First-principles data

Measurements on NiI2 (C2/m) find an ordered moment of 1.6 μB (for Ni, 4.2 K). r²SCAN+rVV10 gives the nickel iodide NiI$_2$ [C2/m] a largest on-site spin moment of 1.440 μ_B. DFT (PBEsol) predicts that the platinum palladium nickel silicide PtPd$_2$NiSi$_4$ [Pm] (biaxial ε$_∥$ = -1%, (001) plane) has a calculated energy gap of 0.00 eV. DFT-LDA predicts that BiInSb$_2$Te$_6$ [R3m] has a stiffness matrix element C33 of 49.34 GPa and a stiffness matrix element C44 of 12.73 GPa. DFT (PBE) predicts that HfLu intermetallic [P$\bar{6}$m2] (at the lattice parameters of HfZr) has a density of states within about 0.2 eV of the Fermi energy of 1.244 states/eV per atom and a ⟨v$_F$⟩ of 2.802 10⁵ m/s. DFT (PBE) gives the scandium gallium oxide ScGaO$_3$ [R3c] (biaxial ε$_∥$ = +2%, (0001) plane) a lattice constant a of 5.334 Å, a cell length c of 13.73 Å, a crystal density of 4.789 g cm⁻³, a mean nearest-neighbour (NN) spacing of 1.999 Å, a shortest Sc nearest-neighbour distance of 2.110 Å and a distance from Sc to its farthest first-shell neighbor of 2.196 Å. DFT (PBE) predicts that ordered Hf$_{0.25}$Zr$_{0.75}$N [P4/mmm] (biaxial ε$_∥$ = -1.2%, (001) plane) has a DOS at E$_F$ of 0.309 states/eV per atom and a mean in-plane stress σ$_∥$ (positive = tensile) of -7.588 GPa. PET-OMat-S (machine-learned potential) gives the nickel palladium rhodium sulfide NiPdRh$_4$S$_8$ [F$\bar{4}$3m] (biaxial ε$_∥$ = +2.4%, (001) plane) an E(ε) − E(0) of 7.238 meV/atom and a mean in-plane stress σ$_∥$ (positive = tensile) of 2.829 GPa. DFT (PBEsol) gives the lithium strontium gallium phosphide LiSrGaP$_2$ [I$\bar{4}$m2] (ε_[110] = -2%, uniaxial) (remark: without LO-TO splitting) a top zone-centre optical mode of 463 1/cm. r2SCAN meta-GGA predicts that SrSc2HfO6 [Pmc21] has a calculated E$_g$ (direct) of 4.604 eV. DFT-LDA predicts that the zirconium platinum nickel germanide Zr$_4$Pt$_3$NiGe$_4$ [R3m] has a m$_e$* of 1.26 m_0. PBE+D3 predicts that InBP$_2$ [P3m1] has an E$_f$ of 0.13 eV per atom. MACE-MPA-0 (machine-learned potential) predicts that MgPd$_3$ intermetallic [Cmmm] (ε_[001] = -3.6%, uniaxial) has an E(ε) − E(0) of 5.678 meV/atom and a uniaxial stress σ (positive in tension) of -3.523 GPa. SevenNet-l3i5 (machine-learned potential) gives Sn2TiTaO6 [Pmm2] (-1% biaxial strain in the (001) plane) an E(ε) − E(0) of 2.090 meV/atom and a mean in-plane stress σ$_∥$ (positive = tensile) of -2.456 GPa. PBEsol+U gives LaYV2O6 [P4/mmm] (remark: not the ground state) a density of states within about 0.2 eV of the Fermi energy of 0.629 states/eV per atom. When SnO2 (P42/mnm) is measured, the density is 7 g/cm³ (288 to 298 K). DFT (PBE) gives SnO2 [C2221] a crystal density of 3.559 g cm⁻³, a mean nearest-neighbour (NN) spacing of 1.953 Å, a lattice constant a of 5.733 Å, a cell parameter along the b axis of 10.06 Å, a cell length c of 9.755 Å and a mean distance d$_{avg}$ of the 4 nearest atoms from the Sn site of 1.962 Å. DFT-LDA gives TiMoS$_3$Te [P3m1] an E$_f$ of -0.99 eV per atom.